Computed values

PBE predicts that a neutral Ge vacancy (next to 3 Si and 1 Sn) in ordered Sn₀.₂₅Si₀.₂₅Ge₀.₅ (R3m) (supercell size: 28 atoms, reference: pure elements) has a defect formation energy of 1.45 eV. PBE gives a neutral S vacancy (next to 5 Bi and 1 Sb) in a sheet of Bi3SbS3Te3 (20-atom cell) a height between the outermost atoms of 7.131 Å, a mean outward shift of the defect site's first shell of neighbours of -0.104 Å and a largest shift of a host atom of 0.183 Å. PBEsol gives Ca on the La site in LaAgPb₅ (P4/mmm) (on 1 of 4 sublattice sites) a lattice constant a of 5.000 Å, a lattice constant c of 8.011 Å, a mean distance from the doped site to its 12 nearest neighbours of 3.440 Å and a change in volume per atom of -0.217 %. rev-vdW-DF2 gives a (110) slab of InSb (indium antimonide) (9.2 Å slab) an ionization energy of 4.71 eV. Experimentally, the (110) surface of InSb (F-43m) has an ionisation energy of 4.77 eV (single crystal, (110) face, 300 K, p-type, 5e14 cm-3, photoelectric emission). PBE predicts that the (11-20) surface of Mg2SSe (P3m1) (6.2 Å film) has a surface energy of 0.48 J/m2. PBEsol predicts that Ga substituting for Si (site 3 of 3) in ZrSiC2 (P3m1) (1 in 9) (remark: doubtful: it includes the strain energy of another functional's geometry) has a substitution energy of 1.89 eV. LDA predicts that 3C-silicon carbide has a volume of 10.1 Å³/atom. In the lab, it shows a volume of 10.35 Å³/atom (diffraction). PBEsol gives a (100) slab of ordered Hf₀.₅Zr₀.₅O₂ (P2₁) (10.1 Å slab) a surface energy of 1.70 J/m2. PBE+D3 predicts that a two-dimensional (2D) nanosheet of ordered Bi₂Se₀.₅Te₂.₅ (P2/m) (2-layer) has an ionization energy of 4.95 eV. PBEsol predicts that a (010) slab of TlBS₃ (P2₁/c) (17.6 Å slab) has a surface energy of 0.08 J/m2. PBEsol gives a neutral Si interstitial in ordered Ge₀.₅Si₀.₅O₂ (P2₁) (24-atom simulation cell) a largest shift of a host atom of 2.158 Å. r2SCAN+D3(BJ) predicts that Sn₃SSe₅ (Cm) has a mean spacing of the layers of 6.189 Å. r2SCAN predicts that a neutral Sb vacancy (next to 4 Ga) in ordered In₀.₂₅Ga₀.₇₅Sb (Amm2) (32-atom simulation cell) has a theoretical gap between filled and empty levels of 0.000 eV. revTPSS gives Ag (silver) a density of states within about 0.4 eV of the Fermi level of 0.275 states/eV per atom, a Drude plasma energy (mean over directions) of 9.227 eV and a resistivity times mean free path, ρλ (mean over directions) of 8.342 10⁻¹⁶ Ω m². Experimentally, it has a plasma energy of 9.1 eV (Drude, interband term separate). r2SCAN+rVV10 gives a two-dimensional (2D) nanosheet of HfTiSSe₃ (Pm) (2-layer) (remark: doubtful) a density of states within about 0.2 eV of the Fermi level of 0.081 states/eV per atom. GLLB-SC gives a (110) slab of zinc-blende ZnS (5.7 Å slab) a theoretical band gap of 4.19 eV. In experiments on bulk ZnS (zincblende, F-43m), the band gap is 3.8 eV (direct). PBE0@PBE gives a two-dimensional (2D) nanosheet of ZnSnS₂ (R3m) (4-layer) a theoretical smallest direct gap of 2.422 eV. MACE-MPA-0 (machine-learned potential) predicts that MgTiO₃ (magnesium titanate) (P4mm) has a volume of 13.1 Å³/atom. In experiments on MgTiO3 (R-3), the volume is 10.25 Å³/atom (diffraction). PBEsol gives neutral antisite Ga on the N sublattice (site 3 of 4) in Ga₃N₂P (P3m1) (36-atom simulation cell) a mean outward shift of the defect site's first shell of neighbours of 0.282 Å and a largest shift of a host atom of 0.356 Å. PBEsol gives a (001) slab of Ta₄InTe₄Se₄ (F4̄3m) (5.6 Å slab) a density of states within about 0.2 eV of the Fermi level of 0.686 states/eV per atom. PW91 predicts that SrCaCrReO₆ (F4̄3m) (remark: doubtful) has a net moment of 0.10 μB/atom. PBE gives a (100) slab of Cs₂PdI₂F₄ (C2/m) (17.7 Å slab) an ionization energy of 5.69 eV. PBEsol gives neutral antisite Te on the Se sublattice in a sheet of Sb₂SeTe₂ (35-atom simulation cell) a height between the outermost atoms of 7.498 Å, a mean outward shift of the defect site's first shell of neighbours of 0.035 Å and a largest shift of a host atom of 0.051 Å. r2SCAN gives a (100) slab of LaSi (lanthanum monosilicide) (Cmcm) (11.5 Å slab) (remark: doubtful: it includes the strain energy of another functional's geometry) a surface energy of 1.34 J/m2. PBE gives a (001) slab of ordered NiGe₀.₅Si₀.₅ (P2₁/m) (17.0 Å slab) a work function of 4.26 eV. LDA gives TiCo₆Ge₆ (P6/mmm) (remark: doubtful: it includes the strain energy of another functional's geometry) an energy of formation of -0.42 eV/atom. PBEsol predicts that MgInAlO4 (Imma) has a lattice constant a of 5.920 Å, a lattice constant b of 6.126 Å and a lattice constant c of 8.605 Å. r2SCAN+D3(BJ) gives Cu₂NF (P4̄m2) (remark: doubtful: it includes the strain energy of another functional's geometry) an energy of formation of -0.21 eV/atom. LDA gives CoCuSi₂ (Pmn2₁) (remark: doubtful: it includes the strain energy of another functional's geometry) an energy of formation of -0.30 eV/atom. PBE+D3(BJ) gives La on the Hf site in HfPt₂Se₃Te₃ (P3m1) (on 1 of 4 sublattice sites) a lattice constant a of 3.886 Å, a lattice constant c of 16.28 Å, a mean distance from the doped site to its 6 nearest neighbours of 3.047 Å and a change in volume per atom of 1.515 %. r2SCAN predicts that a (100) slab of LiSbTe₂ (P4̄2₁m) (14.6 Å slab) has an electron affinity of 4.32 eV. PBE+D3(BJ) gives a (101̄0) slab of wurtzite magnesium telluride (P6₃mc) (15.8 Å slab) a theoretical band gap of 2.55 eV. Experiment gives bulk MgTe (β, wurtzite, P63mc) a band gap of 3.49 eV (direct).